Computed values

Pb4CdSTe4 (No. 166) by PET-OMAD-S (machine-learned potential) => heat of formation -0.38 eV/atom
NaLi2O9 (No. 44) by MACE-MPA-0 (machine-learned potential) (remark: doubtful: it relaxed to a cell whose proportions differ from the given one's by over 8%) => heat of formation -0.80 eV/atom
Ti3Zn2Ga (No. 65) by HSE06 => heat of formation -0.29 eV/atom
NaIF (No. 139) by HSE06 => heat of formation -1.68 eV/atom
L10 VIr by optB88-vdW => heat of formation -0.50 eV/atom
ScRh3 (No. 194) by AM05 => heat of formation -0.53 eV/atom; vs experiment: ScRh3 (Pm-3m): formation enthalpy -207 kJ/mol (give or take 0.015, by direct synthesis calorimetry)
Pb2AlTaO6 (No. 225) by WC => heat of formation -2.38 eV/atom
NbWSiC3 (No. 156) by PET-OMat-S (machine-learned potential) => heat of formation 0.25 eV/atom